When ordered Ta0.5Nb0.5N (No. 123) is calculated with PET-OMat-S (machine-learned potential), the compression modulus is 281 GPa.
We ran EAM (force field) on L12 Fe3Pd and found that its compression modulus is 141 GPa.
We ran r2SCAN on Si4C3Ge (No. 115) and found that its compression modulus is 169 GPa.
We ran PBE on zinc-blende gallium(III) phosphide (No. 216) (at p = 4 GPa) and found that its compression modulus is 94 GPa. In experiments on GaP (zincblende, F-43m) at ambient pressure, the bulk modulus is 88.7 GPa.
When rock-salt barium selenide is calculated with PET-OMat-S (machine-learned potential), the compression modulus is 35 GPa. When BaSe (Fm-3m) is measured, the bulk modulus is 41.5 GPa.
When PtAgCu2 (No. 10) is calculated with EAM (force field), the compression modulus is 127 GPa.
When w-indium(III) nitride is calculated with LDA, the compression modulus is 144 GPa. When it is measured, the bulk modulus is 125 GPa (wurtzite, X-ray diffraction).
When LuIn3 (No. 221) (keeping the LaIn3 lattice) is calculated with PBE, the compression modulus is 28 GPa.
When fcc iron (No. 225) is calculated with PBE (remark: not the ground state), the compression modulus is 214 GPa. Measurements on Fe (Fm-3m) find a bulk modulus of 127 GPa (fcc, zero-pressure value from linear pressure fit, synchrotron X-ray diffraction).
We ran PBEsol on luzonite-type Ga0.75In0.25P and found that its compression modulus is 79 GPa.
When MgCu4S5 (No. 160) is calculated with MACE-MPA-0 (machine-learned potential), the compression modulus is 67 GPa.
We ran PET-OMAD-S (machine-learned potential) on Sc4Ga3AlN8 (No. 6) and found that its compression modulus is 129 GPa.
We ran PBEsol on K4PI (No. 166) (remark: doubtful: differences from other cells or methods may come from unequal k-meshes, smearings or other settings) and found that its compression modulus is 10 GPa.
When Te (tellurium) (No. 51) is calculated with SevenNet-0 (machine-learned potential) (remark: doubtful: it relaxed to a cell whose proportions differ from the given one's by over 8%), the compression modulus is 49 GPa. Measurements on Te (hexagonal, P3121) find a bulk modulus of 23.02 GPa.
When In4Al2P5As (No. 25) is calculated with PBEsol, the compression modulus is 71 GPa.
When CaMgPt3O8 (No. 160) is calculated with SevenNet-0 (machine-learned potential), the compression modulus is 117 GPa.
When W3ZrS3Se5 (No. 156) is calculated with GFN1-xTB (tight binding), the compression modulus is 55 GPa.
When HfNbC2 (No. 123) is calculated with r2SCAN, the compression modulus is 278 GPa.
When NbIr3 (No. 221) (keeping the ZrIr3 lattice) is calculated with MACE-MPA-0 (machine-learned potential), the compression modulus is 278 GPa.
When MgCr2O4 (magnesium chromite) (No. 227) is calculated with PBEsol (remark: not the ground state), the compression modulus is 186 GPa. When MgCr2O4 (Fd-3m) is measured, the bulk modulus is 198.2 GPa (powder, synchrotron XRD in diamond-anvil cell to 10 GPa).
When L12 PtNi3 (Pm-3m) is calculated with PBEsol, the compression modulus is 236 GPa.
When LuYO3 (P3m1) is calculated with SevenNet-0 (machine-learned potential), the compression modulus is 152 GPa.
When Cu2ScGaO4 (P-3m1) is calculated with AM05, the compression modulus is 150 GPa.
We ran r2SCAN on Sr2GaSbO6 (P4/mmm) (on the lattice of Ba2GaSbO6) and found that its compression modulus is 114 GPa.